DFT results

- Rb2NiMnCl6 (P4/mmm): r2SCAN+U fit to orders width of the magnon spectrum from mapping the energies of magnetic orders onto a spin model 98 meV, Curie-Weiss temperature from energy mapping -240 K, spin-wave velocity v_sw from exchange constants fitted to different magnetic orders 12.1 km/s, Néel temperature in the mean-field approximation from a fit to the energies of magnetic configurations 315 K
- CaLaFeO4 (P4/nmm): r2SCAN+U+rVV10 formation energy from the elements -2.9 eV atom⁻¹
- SnCuNaSe₂ (P4/nmm): HSEsol calculated E_g (direct) 0.54 eV, calculated density 5.50 g/cm^3, energy above the convex hull of competing phases 36 meV/atom
- Rh₂ErSi (Pnma): DFT (PBE) bulk modulus B_0 156 GPa
- LaNaO₂ (C2/c): r2SCAN meta-GGA total magnetic moment per atom 0.0 μB/atom
- double perovskite NbScSr₂O₆ (P2₁/c): r2SCAN meta-GGA driving force (−ΔE) for reaction with solid Si 1.12 eV per Si atom, first-step mass gain due to Si uptake 12.7 %
- Mg₅Cu₄S₇ (P3̄m1): r2SCAN meta-GGA V/N 16 Å^3/atom
- PbK₄O₄ (Cmcm): r2SCAN meta-GGA total magnetic moment per atom 0.0 μB/atom
- Li2GeO3 (Cmc21): DFT (PBE) total magnetic moment per atom 0.0 μB/atom
- FeCdF₄ (P2₁/c): r2SCAN+U V/N 14 Å^3/atom
- monoclinic RuP₄: r2SCAN meta-GGA calculated density 4.57 g/cm^3, energy above the convex hull of competing phases 359 meV/atom, energy of cohesion 4.14 eV atom⁻¹, density of states at the Fermi level 0.36 per eV per atom; vs measured: density = 4.86 g/cm³ (r (CdP4 type), 298 K, X-ray density)
- ZnCaSe₂ (I4̄2d): HSEsol calculated E_g 2.6 eV
- EuYAl2O6 (Pmn21): r2SCAN meta-GGA V/N 10 Å^3/atom
- PtCs₂ (P6₃/mmc): PBE0 calculated E_g 3.2 eV
- GaMn₂ (P4/nmm): r2SCAN meta-GGA formation energy from the elements -0.1 eV atom⁻¹
- Sn₂MgF₆ (P2₁/c): r2SCAN meta-GGA formation energy from the elements -2.9 eV atom⁻¹
- FeAsO4 (Cmcm): r2SCANh V/N 12 Å^3/atom; vs measured: FeAsO4 (P21/c): volume = 12.36 Å³/atom (diffraction)
- Gd9O3N7 (R3m): the learned potential PET-OMATPES, at its own relaxed structure and not DFT's V_0 (MLIP-relaxed structure) 15.24 Å^3/atom, ML-potential energy of formation for structures optimised with the same potential -2.273 eV atom⁻¹, MLIP energy above competing phases (MLIP-relaxed structures) 38 meV/atom
- Pt₂Ir₂Ba₂B (Imm2): r2SCAN meta-GGA shear modulus G 26 GPa, E 73 GPa
- Na2Li5Cu2Cl11 (P-1): r2SCAN meta-GGA V/N 21 Å^3/atom
- SnZnCa (F4̄3m): r2SCAN meta-GGA calculated E_g 0.0 eV
- AlLi₂KF₆ (C2/m): r2SCAN meta-GGA V/N 13 Å^3/atom
- Rb₂O (P3̄m1): r2SCAN+rVV10 V/N 26 Å^3/atom; vs measured: Rb2O (Fm-3m): volume = 25.52 Å³/atom (diffraction)
- ordered Mg₁.₅Zn₁.₅As₂ (P3m1): r2SCAN+rVV10 formation energy from the elements -0.5 eV atom⁻¹
- CuCrO4 (Cmcm): r2SCAN+rVV10 total magnetic moment per atom 0.0 μB/atom
- SrCa3MnO5 (Cm): r2SCAN+U (remark: the magnetic order is undecided) total magnetic moment per atom 0.5 μB/atom
- ThB2O5 (P21/m): r2SCAN meta-GGA V/N 12 Å^3/atom; vs measured: ThB2O5 (C2/c): volume = 12.59 Å³/atom (diffraction)
- Ir₃TmB (Pm3̄m): DFT (PBE) bulk modulus B_0 227 GPa
- FeMnSi₂N₄ (P2₁): r2SCAN meta-GGA formation energy from the elements -0.9 eV atom⁻¹
- RbXeF₅ (Cmcm): r2SCAN meta-GGA V/N 20 Å^3/atom
- ZnBiO₂I (P4mm): HSE06 hybrid DFT calculated E_g 2.8 eV
- EuMgF4 (Cmc21): DFT (PBE) V/N 14 Å^3/atom